| Compound | Space group | System | experimental value | Method | Remark | K0 [GPa] |
|---|---|---|---|---|---|---|
| YCu2 | Imma | - | - | revTPSS | - | 94 |
| Mg10Si3O14(OH)4 | Pnn2 | - | Mg10Si3O14(OH)4 (superhydrous phase B, Pnnm): bulk modulus = 132.2 GPa (300 K, Birch-Murnaghan fit, pressure derivative fixed at 5.8, in situ X-ray diffraction) | B3LYP | - | 145 |
| monoclinic Cu₂GeS₃ | Cc | - | - | AM05 | - | 82 |
| portlandite Ca(OH)₂ | - | - | bulk modulus = 32.4 GPa (trigonal portlandite (brucite group), single crystal, Brillouin spectroscopy) | revPBE, Reuss's bound, as under hydrostatic pressure | - | 5 |
| rutile ZnF2 | P42/mnm | - | bulk modulus = 105.2 GPa (adiabatic) | revPBE | - | 82 |
| sapphire (Al₂O₃) | - | single point on the r2SCAN geometry | bulk modulus = 253 GPa (corundum, adiabatic) | RPA | - | 258 |
| 312 MAX phase Ti₃GeC₂ | - | - | bulk modulus = 197 GPa (powder, diamond-anvil X-ray diffraction) | HSEsol | - | 205 |
| NaCl | - | single point on the r2SCAN geometry | bulk modulus = 24 GPa (NaCl structure, 298 K, adiabatic) | AFQMC, under hydrostatic pressure | in a supercell of 8 atoms, carried to the infinite crystal by the RPA | 29 |
| C15 ZrMo₂ | - | - | bulk modulus = 200.4 GPa (C15 Laves, polycrystal, sample with 5% Mo, corrected for porosity, ultrasonic pulse-echo) | PET-MAD, Reuss's bound at 300 K, on a structure that the potential relaxed and DFT didn't | - | 135 |
| Nb₂CAs MAX phase | P6₃/mmc | - | bulk modulus = 224 GPa (MAX phase) | optB86b-vdW | - | 214 |
| BiMn2O5 | Pbam | - | bulk modulus = 138 GPa (synchrotron powder XRD in diamond anvil cell) | r²SCANh | - | 150 |
| hexagonal WC | P-6m2 | - | bulk modulus = 443 GPa (α-WC) | PBE | - | 386 |